B1 ScN (using the HfN cell parameters) was studied in AM05, where its bulk modulus equals 205 GPa. When ScN (Fm-3m) is measured, the bulk modulus is 221 GPa (powder, synchrotron XRD in a diamond anvil cell to 53.9 GPa).
Within PET-MAD-S 1.6+D3(BJ) (machine-learned potential), Ru4Ge3Si (No. 146) (remark: without LO-TO splitting) is found to have a highest zone-center phonon frequency of 396 cm-1.
Within AM05, orthorhombic NiGe is found to have a density of states within about 0.2 eV of the Fermi level of 0.277 states/eV per atom.
D023-Ga3Zr (No. 139) was studied in PET-MAD-S 1.6 (machine-learned potential), where its volume equals 17 Å³/atom.
Hf4S7Se (No. 160) was studied in DFT (r2SCAN) (remark: doubtful: it includes the strain energy of another functional's geometry), where its formation energy equals -1.8 eV/atom.
ZrHfS4 (No. 164) (using the HfTiS4 cell parameters) was studied in PBE+D3(BJ), where its shear modulus (Hill average) equals 38.57 GPa, its Young's modulus (Hill average) equals 95.55 GPa, its elastic constant C11 equals 176.2 GPa, its elastic constant C12 equals 42.29 GPa and its elastic constant C13 equals 18.59 GPa.
Al4PAs3 (No. 25) was studied in DFT-PBEsol, where its bulk modulus equals 76 GPa.
Within AM05, AgInAu4 (No. 146) (+2% equibiaxial strain in (0001), other strain components zero) is found to have a density of states within about 0.2 eV of the Fermi level of 0.314 states/eV per atom.
Zn2Mg3O5 (No. 166) (+3% [0001] uniaxial strain) was studied in DFT (LDA), where its mean electron effective mass equals 0.28 m_e.
InGaAsBi (No. 25) (using the InGaAsSb cell parameters) was studied in DFT (r2SCAN), where its calculated band gap equals 0.0 eV.
Within DFT-PBE, FeSi (No. 225) (remark: not the ground state) is found to have a volume of 14 Å³/atom.
VRh3 (Pm-3m) was studied in MACE-MPA-0 (machine-learned potential), where its volume equals 14 Å³/atom. As measured, it has a volume of 13.55 Å³/atom (diffraction).
Within rev-vdW-DF2, CdGe2SiTe5 (No. 156) is found to have a lattice constant a of 4.134 Å, a lattice constant c of 16.45 Å, a density of 6.298 g/cm³, a mean distance to the nearest neighbour of 2.884 Å, a shortest distance from Si to its first shell of neighbours of 2.782 Å and a longest distance from Si to its first shell of neighbours of 3.017 Å.
Within HSE06@PBE, Al2MgO4 spinel (No. 227) (-1.5% equibiaxial strain in (001), other strain components zero) is found to have a calculated band gap of 7.4 eV.
Ge5C3 (P3m1) (at 8 GPa) was studied in GFN1-xTB (tight binding), where its density of states within about 0.2 eV of the Fermi level equals 0.372 states/eV per atom.
Sc2GeSiO7 (No. 8) was studied in WC, where its calculated smallest direct gap equals 4.630 eV.